Computed values

Formula & Symmetry & System & Theory & Volume [Å³ per atom] & observed \\
\hline
rock-salt HgSe & Fm-3m & - & vdW-DF-cx & 23.7 & HgSe (F-43m): volume = 28.07 Å³/atom (diffraction) \\
FePdOTe & P4/nmm & ε_[110] = -1%, uniaxial & PBEsol & 15.4 & - \\
Cs2KInBr4 & P2/m & at 4.5 GPa & PET-OMAD-S (machine-learned potential) & 33.1 & - \\
bismuth gallium oxide (BiGaO$_{3}$) & Cm & - & SevenNet-0+D3(BJ) (machine-learned potential) & 13.2 & - \\
CaCo2Ge2 & I4/mmm & - & MACE-MPA-0 (machine-learned potential) & 16.3 & - \\
K2S & Fm-3m & +3% uniaxial strain along [111] & PET-OMAD-S (machine-learned potential) & 33.3 & unstrained K2S (Fm-3m): volume = 33.65 Å³/atom (diffraction) \\
delafossite AlCuO$_{2}$ & R$\bar{3}$m & ε_[0001] = -1%, uniaxial & AM05 & 9.9 & unstrained AlCuO2 (R-3m): volume = 10.04 Å³/atom (diffraction) \\
Ba2SnTe3 & P-3m1 & - & PET-OMat-S (machine-learned potential) & 40.7 & - \\
lanthanum aluminum oxide (La$_{3}$AlO) & P4/mmm & - & LDA & 23.2 & - \\
Heusler NbCo2Al & Fm-3m & - & BEEF-vdW & 13.3 & - \\
lanthanum iron antimonide (La$_{3}$FeSb) & P4mm & - & LDA & 26.6 & - \\
gallium antimonide (GaSb) & R$\bar{3}$m & - & AM05 & 29.0 & - \\
Rb$_{2}$TeO$_{2}$F$_{4}$ & C2/m & - & r2SCAN & 16.9 & - \\
AgGaSe2 & R-3m & - & PET-OMat-S (machine-learned potential) & 25.0 & AgGaSe2 (I-42d): volume = 24.26 Å³/atom (diffraction) \\
Al$_{2}$GaBAs$_{4}$ & P3m1 & - & optB88-vdW & 21.4 & - \\
calcium strontium hafnium oxide (Ca$_{2}$SrHf$_{2}$O$_{7}$) & I4/mmm & - & PET-MAD-S 1.6 (machine-learned potential) & 14.0 & - \\